formula & symmetry & system & method & volume [Å^3/atom] & expt. \\
\hline
rhombohedral TlHgAs$_3$O$_6$ & #146 & - & PBEsol & 19.5 & - \\
HfMoS3Te & P3m1 & - & r²SCAN+rVV10 & 22.1 & - \\
tetragonal Ga$_3$N$_2$As & #119 & - & PBEsol & 14.5 & - \\
Heusler TaRu2Al & Fm-3m & - & PBEsol & 14.4 & - \\
ReSi & P213 & - & LDA & 13.3 & volume 13.61 Å³/atom (diffraction) \\
hexagonal InNi$_2$Zr & #194 & - & r2SCAN & 15.9 & - \\
BeHg2Zn2Se5 & I-4m2 & +1.2% uniaxial strain along [100] & PBEsol & 23.6 & - \\
cubic RhMgSb & #216 & - & r2SCAN & 19.9 & - \\
monoclinic NbScO$_4$ & #14 & - & r2SCAN & 11.9 & - \\
orthorhombic MnPSe & #31 & - & LDA & 13.9 & - \\
tetragonal Pd$_2$NiTi & #123 & at 6 gigapascals & optB86b-vdW & 13.3 & - \\
cubic VLi$_3$O$_4$ & #215 & - & LAK & 10.7 & VLi3O4 (Pmn21): volume 10.65 Å³/atom (diffraction) \\
triclinic IBrCl$_2$ & #2 & at 2 gigapascals & HSE06+D3 & 29.0 & - \\
TiIn3 & I4/mmm & - & r²SCAN-L & 21.3 & - \\
tetragonal YLuV$_2$Se$_8$ & I$\bar{4}$ & - & r2SCAN & 24.8 & - \\
cubic GaAgZr$_2$ & #225 & - & PBEsol & 18.9 & - \\
trigonal ZrHf$_2$S$_3$Te$_3$ & #156 & - & vdW-DF3-opt2 & 25.8 & - \\
tetragonal Ga$_6$HfY & #123 & - & SOGGA & 17.3 & - \\
tetragonal InZnAgHf & #99 & - & r2SCAN & 18.5 & - \\
tetragonal Na$_6$S$_2$Se & #139 & - & r2SCAN & 23.9 & - \\
trigonal Zr$_3$S$_4$Se$_2$ & #157 & - & HSE06+D3 & 24.1 & - \\
tetragonal ZnRhNiTa & #119 & - & r2SCAN & 13.7 & - \\
Ag2CuVTe4 & P-42m & - & HSE06 & 31.5 & - \\
tetragonal PtNb & #123 & - & TPSS & 16.2 & - \\
cubic InAgRb$_2$F$_6$ & #225 & - & WC & 17.8 & - \\
trigonal Nb$_2$SrBa$_3$O$_9$ & #164 & - & AM05 & 15.7 & Nb2SrBa3O9 (P63/mmc): volume 16.33 Å³/atom (diffraction) \\
CdHfO3 & R-3 & - & PET-OMAD-S (machine-learned potential) & 13.0 & - \\
tetragonal AgPd$_2$V & #123 & - & HSE06 & 15.0 & - \\
hexagonal Cu$_3$W & #194 & - & HSE06 & 12.8 & - \\
Hg4SSe3 & Cm & - & PBEsol & 27.9 & - \\
CaLaIrCu & Amm2 & - & PBEsol & 22.7 & - \\
Au2P2Se3S & Cm & - & optB88-vdW & 24.8 & - \\